First-principles data

[GGA-PBEsol] Sr4Sc4In3Ga (space group I4mm), +1% uniaxial strain along [110]: calculated band gap = 0.00 eV
[r²SCAN] NaScBi₂O₆ (space group R3), +1.5% biaxial strain in the (0001) plane: calculated band gap = 1.00 eV
[B3LYP] lithium thiogallate (space group P-4m2), on the lattice of LiInS2: calculated band gap = 2.93 eV [experiment: unstrained LiGaS2 (orthorhombic Pna21): band gap = 4.15 eV (single crystal, optical absorption)]
[HSE] Y₂GaSb₄ (space group P-4m2): calculated band gap = 0.00 eV
[rMS-RPBEl] Pb5SSe4 (space group R3m): calculated band gap = 1.19 eV
[TPSSh] YAlCO (space group P6₃mc): calculated band gap = 2.00 eV
[MN12-SX] L1₂-ordered Pd₃Ag, -2.25% biaxial strain in the (001) plane, other dimensions held: calculated band gap = 0.00 eV
[r²SCAN] RuGa₂ (space group Fddd), -1% biaxial strain in the (100) plane: calculated band gap = 0.36 eV [experiment: unstrained RuGa2 (Fddd): optical gap = 0.85 eV (300 K, direct)]
[HSE] ordered Mg₀.₅Zn₀.₅O (space group P6₃mc), at 3 GPa: calculated band gap = 3.37 eV [experiment: Mg0.5Zn0.5O (alloy): band gap = 4.5 eV (film, metastable solid solution)]
[evGW@r2SCAN] Li₂PbGeS₄ (space group I-42m) (remark: doubtful: the result may have an error that comes from the set-up or the analysis): calculated band gap = 3.12 eV [experiment: band gap = 2.41 eV (tetragonal)]
[WC] V₃Cu (space group Cmmm), at 5 GPa: calculated band gap = 0.00 eV
[HSE] La₂InS₄Cl (space group C2/m): calculated band gap = 2.08 eV
[r²SCAN] InGa3AlP5 (space group Imm2): calculated band gap = 1.70 eV
[LAK] ordered TiTe₀.₇₅Se₀.₂₅ (space group C2): calculated band gap = 0.00 eV
[evGW0@r2SCAN] ordered GaP₀.₈Sb₀.₂ (space group Cm): calculated band gap = 1.62 eV
[HSE] CaLaAuIn (space group F-43m): calculated band gap = 0.00 eV
[PBEsol+DMFT] SrCuO2 (space group Cmcm): calculated band gap = 2.96 eV [experiment: band gap = 1.42 eV (single crystal, 300 K, polarized absorption)]
[HSE] KTlBa₂Br₆ (space group R3): calculated band gap = 5.22 eV
[HSE] Mg₂Hg₂Se₃Te (space group R3m), -2% biaxial strain in the (11-20) plane: calculated band gap = 0.77 eV
[HSE] In₃SbAs₂ (space group I-4m2): calculated band gap = 0.18 eV
[HSE] ordered Ga₀.₄Al₀.₆N (space group I4/mmm), +2.4% shear strain between [110] and [001]: calculated band gap = 3.33 eV [experiment: Ga0.4Al0.6N (alloy, P63mc): band gap = 5.0 eV (film, 10 K, band-edge photoluminescence peak)]
[GGA-PBEsol] MgCdSnS₃ (space group P3m1), +0.5% biaxial strain in the (11-20) plane: calculated band gap = 0.52 eV
[HSE] CdWS4 (space group I41/a): calculated band gap = 1.10 eV
[rVV10] Bi3ScSe3Te3 (space group R3m): calculated band gap = 0.62 eV
[LDA] BaSr2CaSe3S (space group Pm): calculated band gap = 1.95 eV
[r2SCANh] Fr2NaBiH2F4 (space group I4/mmm): calculated band gap = 3.33 eV
[PBEsol+DMFT] Hf₄Zr₂TiCrN₄ (space group Imm2): calculated band gap = 0.00 eV
[r²SCAN] Mg₄La₅Y₃ (space group I4/mmm): calculated band gap = 0.00 eV
[MS2] SrMg2CuGa (space group I4mm), on the lattice of SrMg2AuGa: calculated band gap = 0.00 eV
[r2SCAN-L] LaRu₂Cu₂C (space group P4/mmm): calculated band gap = 0.00 eV
[r2SCAN-L] GaAl₅P₆ (space group P-4m2): calculated band gap = 1.85 eV
[HISS] HgGe₂Sn₂Te₅ (space group Imm2): calculated band gap = 0.00 eV